{"compound": "chalcopyrite BeSiN2", "space_group": "I-42d", "system": "+0.8% uniaxial strain along [001]", "method": "DFT (PBEsol)", "volume [Å³/atom]": 8.4, "experiment": "unstrained BeSiN2 (Pna21): volume 8.36 Å³/atom (diffraction)"}
{"compound": "C2Ge2PbSi3", "space_group": "P3m1", "method": "DFT (r2SCAN)", "volume [Å³/atom]": 16.7}